Computed values

SrNa₂SiS₃Se (space group Cm) by GGA-PBEsol => average volume per atom 22.4 Å3/atom
zirconium orthogermanate (space group Cmmm), -1.5% biaxial strain in the (001) plane by GGA-PBEsol => average volume per atom 10.9 Å3/atom; vs observed: unstrained ZrGeO4 (I41/a): volume = 10.41 Å³/atom (diffraction)
Li₃SbS₃Te (space group R3m) by r²SCAN => average volume per atom 30.5 Å3/atom
CaAlGa3 (space group I-4m2) by WC => average volume per atom 19.9 Å3/atom
Ti₃C (space group R-3c) by HSE => average volume per atom 14.2 Å3/atom
Rh₃Sn (space group Pm-3m) by rSCAN => average volume per atom 15.1 Å3/atom
calcium titanium trioxide (space group R-3) by MACE-MPA-0+D3(BJ) (machine-learned potential) => average volume per atom 12.1 Å3/atom; vs observed: CaTiO3 (Pnma): volume = 11.17 Å³/atom (diffraction)
MgZn₂In₂O₆ (space group R3m), -2% biaxial strain in the (11-20) plane by MACE-MPA-0 (machine-learned potential) => average volume per atom 13.0 Å3/atom